Simulation summary

PBEsol+D3(BJ) gives In4Se3S (P3m1, #156) a formation energy of -0.5 eV per atom.
DFT (PBE) predicts that HfPtSi (F-43m, #216) (+3% uniaxial deformation along [001]) has a volume of 19 Å³ per atom. As measured, unstrained HfPtSi (Pnma) has a volume of 15.91 Å³/atom (diffraction).
r2SCAN+rVV10 predicts that orthorhombic germanium monosulfide (Pnma, #62) has an electron effective mass of 0.30 electron masses.
DFT (r2SCAN) predicts that a free-standing 2D crystal of CdAs2SnS6 has an ionization energy of 5.8 eV.
SCAN predicts that MoF (Fm-3m, #225) (at 10 GPa) has a density of states within about 0.2 eV of the Fermi level of 1.088 states/eV per atom and a mean Fermi velocity of 3.957 10⁵ m/s.
DFT (PBEsol) gives lithium chloride (LiCl) (P63mc, #186) an elastic constant C33 of 35.18 GPa and an elastic constant C44 of 8.16 GPa.
PBE+U gives GdPt2P2 (P4/nmm, #129) a lattice constant a of 4.316 Å and a lattice constant c of 9.410 Å.
PET-OMAD-S (machine-learned potential) predicts that TaNbN2 (Imm2, #44) (-1% biaxial strain parallel to (100)) has an energy relative to the unstrained cell of 4.272 meV/atom and a mean in-plane stress, positive in tension of -6.660 GPa.
DFT (PBEsol) predicts that SnSiO4 (C2, #5) (+0.75% uniaxial deformation along [010]) has a longest distance from Sn to its first shell of neighbours of 1.945 Å and a mean transverse strain of -0.263 %.
DFT (PBEsol) gives β-silicon nitride (P63/m, #176) (+0.8% biaxial strain parallel to (11-20)) an energy relative to the unstrained cell of 1.923 meV/atom and a mean in-plane stress, positive in tension of 3.687 GPa.
DFT (PBEsol) predicts that Be2Ge (Fm-3m, #225) has a lowest optical phonon at the zone centre (negative if imaginary) of 366.5 cm⁻¹.
WC gives SnHfGe2 (R3m, #160) (remark: doubtful) a density of states within about 0.2 eV of the Fermi level of 0.170 states/eV per atom.